Simulation summary

With HSE06+D3(BJ), we obtain for Sn2VS4Se2 (Cm) (ferromagnetic (010) sheets with alternating magnetization) a maximum site-projected spin moment of 1.180 Bohr magnetons.
With PBEsol, we obtain for Al3Co2Fe7 (Cm) a near-Fermi-level density of states (DOS, window half-width ≈ 0.4 eV) of 0.900 states/eV per atom, a spin polarisation in the vicinity of the Fermi level of -35.81 %, a maximum site-projected spin moment of 2.472 Bohr magnetons and an E − E(Immm order, 67% unlike pairs) of -38.26 meV/atom.
With PBEsol, we obtain for Pt2MnZr (I-4m2) (↑↑↓) a mean nearest-neighbour distance of 2.765 Å.
With HSE06, we obtain for tungsten digermanide (P6222) a bulk modulus K of 199 GPa.
Calculations on MoTi (Fd-3m) with PBEsol yield a ν (Hill average) of 0.379, a speed of sound (longitudinal, polycrystalline) of 5.741 km s⁻¹, a polycrystalline shear wave velocity of 2.532 km s⁻¹ and an elastic Debye temperature θD of 341.6 K.
Calculations on HfW2O8 (P-3m1) with HSE06+D3(BJ) (remark: doubtful) yield a hole conductivity effective mass (directional harmonic mean) of 3.419 m_e.
With SCAN, we obtain for Sn2TiO6 (P-31m) (P-31m configuration, 33% heteroatomic pairs) (remark: doubtful: it includes the strain energy of another functional's geometry) an E − E(P-31m order, 67% unlike pairs) of -65.72 meV/atom.
With HLE16, we obtain for C4H4N6S2 (C2/c) (at 2 GPa) a theoretical bandgap energy of 3.66 eV.
Calculations on 2H delafossite CuYO2 (under biaxial strain of -4.5% in the (0001) plane) with vdW-DF-cx (remark: doubtful) yield a hole conductivity effective mass (directional harmonic mean) of 1.538 m_e.
Calculations on Bi2NiCoZr2 (P-4m2) with r2SCAN yield a second-order elastic constant C33 of 231.8 GPa, a second-order elastic constant C44 of 50.98 GPa, a ν (Hill average) of 0.286, a speed of sound (longitudinal, polycrystalline) of 4.540 km s⁻¹, a polycrystalline shear wave velocity of 2.486 km s⁻¹ and an elastic Debye temperature θD of 304.2 K.
Calculations on Ag2BaAs2 (I4/mmm) (4 GPa) with LDA yield an atomic volume of 21.0 Å³ per atom. Measurements on Ag2BaAs2 (I4/mmm) at ambient pressure find a volume of 23.02 Å³/atom (295 K, diffraction).
With WC, we obtain for TiMnPtTl (F-43m) (remark: doubtful: it includes the strain energy of another functional's geometry) a ΔEf of -0.07 eV atom⁻¹.